Computed values

LDA predicts that AlAuBrI3 [P1, No. 1] has an atomic volume of 33.7 Å3/atom.
HSE06 predicts that La2Cr3Si [P63/mmc] has an average DOS within approximately ±0.4 eV of the Fermi level of 0.805 states/eV per atom.
LDA predicts that CuCo [Pm-3m, No. 221] (at 10 GPa) has an average DOS within approximately ±0.2 eV of the Fermi level of 0.827 states/eV per atom, a mean magnitude of the group velocity on the Fermi surface of 3.353 10⁵ m/s, a spin polarization near the Fermi level of -72.28 % and a max. atomic spin moment ms of 1.356 Bohr magnetons.
OFR2 predicts that Nb8Au [I4/mmm] (-2% biaxial strain in the (001) plane) has an average DOS within approximately ±0.2 eV of the Fermi level of 0.898 states/eV per atom.
rev-vdW-DF2 gives Zr3Te2 [I4/mmm, No. 139] (biaxially strained by +1.5% in the (001) plane) an atomic volume of 25.6 Å3/atom.
HSEsol gives Zr5Al2Ge3 [R-3m] a calculated bandgap of 0.00 eV.
PBEsol predicts that cerium bromide (CeBr3) [P63/m, No. 176] has a cell length a of 7.965 Å, a c of 4.288 Å, a ρ of 5.354 g/cm³ and a ⟨dNN⟩ of 3.008 Å. In experiments on CeBr3 (P63/m), a = 7.936, c = 4.435 Å (D0_19) and the density is 5.23 g/cm³ (single crystal).
LDA gives Sn2Cd6S7Se [P3m1] (remark: doubtful: it includes the strain energy of another functional's geometry) a ΔHf of -0.50 eV atom⁻¹.
r2SCAN gives Zr4Ir2Co [R-3m] (-1% biaxial strain in the (0001) plane) a net magnetization of 0.18 μ_B/atom.
WC gives Zr4GeCdC2 [P-6m2] a calculated bandgap of 0.00 eV.
HSE06 gives lanthanum bismuthide (LaBi) [P4/mmm, No. 123] (at 6 GPa) a calculated bandgap of 0.00 eV. Measurements on LaBi (NaCl type, Fm-3m) at ambient pressure find a band gap of 0 eV (a metal, no gap).
PET-OMat-S (machine-learned potential) gives Sn2Pd2Ca [I4/mmm, No. 139] a softest optical mode frequency at q = 0 (negative if unstable) of -32.80 cm-1.
r2SCAN gives Sn4Au2La3 [C2/m, No. 12] a ΔHf of -0.86 eV atom⁻¹.
HSE06 gives K2NiF4-type Ca2GeO4 [I4/mmm] (-0.75% biaxial strain in the (100) plane) a c of 11.63 Å, a ρ of 4.452 g/cm³, a ⟨dNN⟩ of 1.975 Å, a shortest Ca–X distance (X in the first shell) of 2.246 Å, a d_max from Ca to its first coordination shell of 2.643 Å and an ε⊥ (normal to the (100) plane) of 0.507 %. Experiment gives unstrained Ca2GeO4 (K2NiF4 type, I4/mmm) a = 3.7, c = 11.88 Å (298 K, X-ray powder diffraction) and a density of 4.42 g/cm³ (298 K, X-ray density, X-ray powder diffraction).
r2SCAN gives Fe3GeO4 [I-42m] (at 1.5 GPa) (remark: not the ground state) a cell length a of 4.599 Å, a c of 9.563 Å, a ρ of 4.994 g/cm³, a ⟨dNN⟩ of 1.987 Å, a shortest O–X distance (X in the first shell) of 1.947 Å and a d_max from O to its first coordination shell of 2.248 Å.
MACE-MPA-0 (machine-learned potential) predicts that UPt2Si2 [P4/nmm] has an atomic volume of 17.4 Å3/atom. In experiments on UPt2Si2 (P4/nmm), the volume is 17.07 Å³/atom (diffraction).
r2SCAN gives ScCd2LiTe4 [I-42m, No. 121] a ΔHf of -0.88 eV atom⁻¹.
PET-OMat-S (machine-learned potential) predicts that Zr3AgC2 [P63/mmc, No. 194] has a softest optical mode frequency at q = 0 (negative if unstable) of 33.25 cm-1.
MACE-MPA-0 (machine-learned potential) predicts that Au4V [C2/m, No. 12] (sheared by +2.4% between the [010] and [100] axes) has an E_strained − E_unstrained of 1.648 meV per atom and a shear stress τ of 1.277 GPa.
r2SCAN gives Hg2SiTe4 [Aem2, No. 39] (remark: doubtful: it includes the strain energy of another functional's geometry) a total-energy difference E − E(ordered I-4) of 65.78 meV per atom.
HSE06 predicts that wurtsalt ZrZnN2 has a ΔHf of -1.02 eV atom⁻¹.
MACE-MPA-0+D3(BJ) (machine-learned potential) gives BiCs3O4 [Imm2, No. 44] (remark: without LO-TO splitting) a highest Γ-point phonon frequency of 618 cm-1.
PBEsol predicts that monteponite (cadmium oxide) (biaxially strained by -1.6% in the (001) plane) has an average DOS within approximately ±0.2 eV of the Fermi level of 0.147 states/eV per atom, an E_strained − E_unstrained of 4.843 meV per atom, an average in-plane stress (tensile positive) of -3.786 GPa and a mean magnitude of the group velocity on the Fermi surface of 2.350 10⁵ m/s.
r2SCAN gives AuTa4C2As [P-6m2, No. 187] (+1.6% (0001) biaxial strain, out-of-plane dimension fixed) an E_strained − E_unstrained of 11.15 meV per atom and an average in-plane stress (tensile positive) of 7.425 GPa.
PBEsol predicts that AlNi4La2Si3 [P-4m2, No. 115] has an atomic volume of 16.0 Å3/atom.
LDA gives a sheet of Hf3TiS8 a calculated Eg (direct) of 0.607 eV.
HSE06 predicts that Al3AgBa [I4mm, No. 107] has a bulk modulus of 55 GPa.
PET-OMAD-S (machine-learned potential) predicts that ZnCuAgGeTe4 [I-4, No. 82] has an atomic volume of 28.3 Å3/atom.
revTPSS gives 1T-palladium diselenide [P-3m1, No. 164] (+2.4% strain along [0001], no Poisson relaxation) an average DOS within approximately ±0.2 eV of the Fermi level of 0.400 states/eV per atom, a mean magnitude of the group velocity on the Fermi surface of 5.182 10⁵ m/s, an E_strained − E_unstrained of 1.672 meV per atom and a uniaxial stress (+ tensile, − compressive) of 1.260 GPa.
r2SCAN gives a sheet of Zr3TeSeS4 (remark: doubtful) an electron effective mass m* of 0.49 mₑ.
PBEsol predicts that SnPbSb2O8 [C2/m, No. 12] has a ΔHf of -1.36 eV atom⁻¹.
PBEsol gives Al2In4P3Sb2As [R3, No. 146] (remark: doubtful: it includes the strain energy of another functional's geometry) a ΔHf of -0.16 eV atom⁻¹.